We ran r²SCAN on LiAsSe2 (space group R3m, no. 160) and found that its atomic volume is 21.1 Å^3/atom. In experiments on LiAsSe2 (Cc), the volume is 21.74 Å³/atom (100 K, diffraction). We ran r²SCAN on RbClF6 (space group R-3m, no. 166) (remark: doubtful: two programs disagree under PBEsol) and found that its a-axis length is 7.658 angstrom. We ran GGA-PBEsol on Rb2GeAs2 (space group Ibam) (remark: doubtful) and found that its static relative permittivity is 11.6. We ran r²SCAN on Ca4H3F5 (space group P-43m) and found that its atomic volume is 13.4 Å^3/atom.